LAK predicts that Ta2O5 in Pmmn has a computed E_g (direct) of 3.815 eV. In the lab, Ta2O5 (Amm2) shows a band gap of 4.0 eV (powder, diffuse reflectance). DFT-PBE gives Co4GeHgMn2 in R-3m a mean density of states in a window of roughly ±0.2 eV centred on E_F of 0.769 states/eV per atom, a spin polarization around the Fermi energy of 35.85 % and a largest atomic spin magnetic moment of 2.948 μB. vdW-DF2 predicts that NaLiNb2O6 in R3 has a m_e* of 1.36 m_e. MACE-MPA-0 (machine-learned potential) predicts that Co2FeNi2Pt3 in P4mm has a V/N of 13.0 A^3/atom. DFT-PBE gives Al2GaN3 in Cmc21 a lowest zone-center optical phonon frequency (negative if imaginary) of 173.7 1/cm, a mean electronic dielectric constant ε_∞ of 4.943 and an orientationally averaged refractive index in the long-wavelength limit of 2.223. As measured, Al2GaN3 (alloy, P63mc) has a refractive index of 2.174 (film, in the basal plane, prism coupling at 632.8 nm). DFT-PBEsol gives tetragonal WSi2 in I4/mmm (-2% uniaxial strain along [100]) a V/N of 13.2 A^3/atom. Experimentally, unstrained WSi2 (I4/mmm) has a volume of 13.48 Å³/atom (diffraction). DFT-r2SCAN predicts that soda niter (NNaO3) (remark: without LO-TO splitting) has an ω_max(Γ) of 1410 1/cm. As measured, NNaO3 (R-3c) has a highest zone-centre phonon of 1384 cm⁻¹ (powder, film, micro-Raman). DFT-PBEsol predicts that B2BaZn2 in I4/mmm has a mean density of states in a window of roughly ±0.2 eV centred on E_F of 0.419 states/eV per atom. DFT-PBEsol gives W2MoO9 in P-3m1 (-0.8% uniaxial strain along [0001]) a V/N of 13.7 A^3/atom. Stillinger-Weber (force field) gives CdSeTeZn in R3m (+0.5% uniaxial deformation along [1-100]) a lowest zone-center optical phonon frequency (negative if imaginary) of 68.85 1/cm. DFT-PBE gives Al2NP in P-4m2 a lattice parameter along the a axis of 3.503 Å, a c lattice constant of 4.915 Å, a density of 2.725 g/cm³, an average nearest-neighbor distance ⟨d_NN⟩ of 2.075 Å, a shortest N–neighbor distance in the first coordination shell of 1.999 Å and a longest N bond length in the first coordination shell of 1.999 Å. DFT-PBEsol gives ZnCdGeSiO6 in R3 (+1% uniaxial strain along [0001]) a V/N of 10.3 A^3/atom.